- ZrCu$_{2}$Zn (space group Fm$\bar{3}$m, cubic): SOGGA cell volume per atom 14.3 Å3/atom [expt.: volume 14.75 Å³/atom (diffraction)]
- Sc$_{2}$NiAs (space group Amm2, orthorhombic), -2% biaxial strain in the (001) plane: r²SCAN (remark: without LO-TO splitting) ω$_{max}$(Γ) 278 cm⁻¹
- B1 PbTe, +1.2% uniaxial strain along [111]: PBEsol total energy per atom referenced to zero strain 0.604 meV per atom, axial stress under uniaxial loading (tensile positive) 0.487 GPa
- Sr$_{2}$NaLaIr (space group P4/mmm, tetragonal): PET-MAD-S 1.6 (machine-learned potential) single-crystal elastic constant C44 13.97 GPa, VRH Poisson's ratio 0.294, longitudinal sound speed in the polycrystalline material 3.404 km s⁻¹, aggregate shear-wave velocity V$_{S}$ 1.838 km s⁻¹, Debye temperature from elastic constants 179.4 K
- RuPdNi$_{2}$Si$_{2}$ (space group P4mm, tetragonal): PBEsol lowest zone-center optical phonon frequency (negative if imaginary) 135.2 cm⁻¹, basal-plane ρ$_{e}$-ph at room temperature 56.62 uOhm cm, phonon-limited resistivity along the c axis at room temperature 36.12 uOhm cm, electron-phonon coupling strength λ 0.230, 300 K electron mean free path 6.085 nm
- Al$_{2}$STe$_{2}$ (space group Imm2, orthorhombic): PBEsol static k value 9.9
- W2IrRu (space group P4/mmm): MS-PBEl density of states N(E) averaged over approximately E$_{F}$ ± 0.2 eV 0.733 states/eV per atom, mean Fermi velocity ⟨v$_{F}$⟩ 5.671 10⁵ m/s
- LuAlBr6 (space group C2): optB88-vdW harmonic mean of the directional hole effective masses 1.316 mₑ, highest phonon frequency at q = 0 for the cell used in the calculation 286.0 cm⁻¹